compound	symmetry	case	measured	functional	mean atomic volume [Å³ per atom]
ZrTi2O6	P1	-	-	DFT-HSE06	10.8
WCoB	Pnma	-	volume = 10.20 Å³/atom (diffraction)	DFT-r2SCAN	10.1
PuPt	Cmcm	-	-	DFT-r2SCAN	23.2
AsSe2	C2	-	-	r2SCAN+rVV10	26.5
OsSb16Si16Te47	P1	-	-	r2SCAN+rVV10	31.4
delafossite CuNbN2	-	-	-	DFT-r2SCAN	12.4
Zr32BN40	Cm	no spin	-	DFT-r2SCAN	13.1
Y3AgN	Imma	-	-	DFT-r2SCAN	21.6
orthorhombic NdVO3	-	-	NdVO3 (Pm-3m): volume = 11.77 Å³/atom (diffraction)	r2SCAN+U+rVV10	11.8
AgCuCdSiS4	I-4	-	-	DFT-HSE06	20.9
Ba3Ag4Bi4	Immm	-	-	r2SCAN+rVV10	29.7
ErAgPb	P-62m	-	-	DFT-r2SCAN	24.0
Sr2Zn3	Cmcm	-	-	DFT-r2SCAN	27.7
Al2Te3	R-3c	-	-	r2SCAN+rVV10	26.7
Ag8In8PTe7Se8	C2	-	-	HSEsol	29.2
Sn4P3	R-3m	-	-	r2SCAN+rVV10	22.9
Cu2HgGeTe2Se2	C2	-	-	r2SCAN+rVV10	25.4
Zr6FeSn2	P-62m	-	-	DFT-PBEsol	20.7
ZnGaSbTe	Pmn21	-	-	r2SCAN+rVV10	28.3
Hf36AgGe12N12	Pm	no spin	-	DFT-r2SCAN	16.4
Gd4Ga2O9	P21/c	-	-	DFT-HSE06	14.5
Cu2Se3	Fdd2	-	-	DFT-r2SCAN	21.2
Ni2Si3	P-3m1	-	-	DFT-r2SCAN	12.4
PdP2	C2/c	-	-	DFT-r2SCAN	16.9